DFT results

compound & symmetry & system & functional & remark & result & observed \\
\hline
Hg2ZnTe3 & C2 & - & PBEsol & doubtful: the gap is so narrow that the bands may be inverted & directionally averaged hole effective mass (harmonic mean) 0.406 mₑ & - \\
InGaAsBi & R3m & Pb substituting for In, 1 in 7 & r2SCAN & - & substitution energy 1.1 eV & - \\
beta-Sn (110) surface & I4₁/amd, No. 141 & slab thickness = 8.4 Å & PBE & - & surface energy per unit area 0.5 J/m2 & Sn (I41/amd): mean surface energy 0.68 J/m² (at the melting point) \\
Ba₂NbZrO₆ & P4/mmm, No. 123 & In incorporated on the Ba sublattice (In_Ba), substitution level 1/8 & PBE & doubtful & electronic density of states near the Fermi level (within about 0.4 eV) 0.175 states/eV per atom & - \\
RuCoNi (112̄0) surface & P3m1, No. 156 & slab thickness = 6.4 Å & PBEsol & - & electronic density of states near the Fermi level (within about 0.2 eV) 1.455 states/eV per atom; degree of spin polarisation around E_F -17.02 %; largest local spin magnetic moment μ_spin 1.724 μ_B & - \\
SnCuO₂ & P4mm, No. 99 & 2D form, 4L & PBE+D3(BJ) & doubtful & electronic density of states near the Fermi level (within about 0.2 eV) 0.362 states/eV per atom & - \\
CaLaCd₂ & Fm3̄m, No. 225 & neutral La on the Cd site (La_Cd), 32-atom cell, μ_i = μ_i(pure element) & PET-MAD-S 1.6 (machine-learned potential) & - & E_f 1.6 eV & - \\
Au₂SO₄ & Fddd, No. 70 & 2D form, 4L & r2SCAN+D3(BJ) & - & electron affinity (EA) 4.3 eV & - \\
thortveitite-type Cd₂As₂O₇ (110) surface & - & slab thickness = 11.1 Å & PBEsol & doubtful: it includes the strain energy of another functional's geometry & surface energy per unit area 0.5 J/m2 & - \\
TaSnSe4 & P2/m & sheet, 1 layer & PBE+D3(BJ) & - & formation energy per atom -0.4 eV per atom & - \\
Co₂HfSi₂ & I4/mmm, No. 139 & - & PBE & - & electronic density of states near the Fermi level (within about 0.4 eV) 0.534 states/eV per atom & - \\
ZnCd & C2/m, No. 12 & - & PBEsol & - & density ρ 8.193 g/cc; avg. NN distance r_NN 2.724 Å; cell parameter a 11.61 Å; b 2.797 Å; lattice parameter c 4.769 Å; cell angle beta (conventional cell) 111.4 degrees & - \\
HfZrTi2Se8 & P2/m & - & PBE+D3(BJ) & - & electronic density of states near the Fermi level (within about 0.4 eV) 0.251 states/eV per atom & - \\
Ca₁₀ZnCdO₁₂ & C2/m, No. 12 & - & PBE & doubtful & directionally averaged hole effective mass (harmonic mean) 1.463 mₑ & - \\
R8 Ge (112̄0) surface & - & 12.3 Å layer with hydrogen surface passivation & PBEsol & - & VBM depth below vacuum 4.3 eV & - \\
2H-MoTe2 & P63/mmc & sheet, 3 layers & PBEsol & - & electron affinity (EA) 4.0 eV & MoTe2 (P63/mmc): electron affinity 4.14 eV (film, 5.6 nm, UPS valence edge combined with the Tauc gap) \\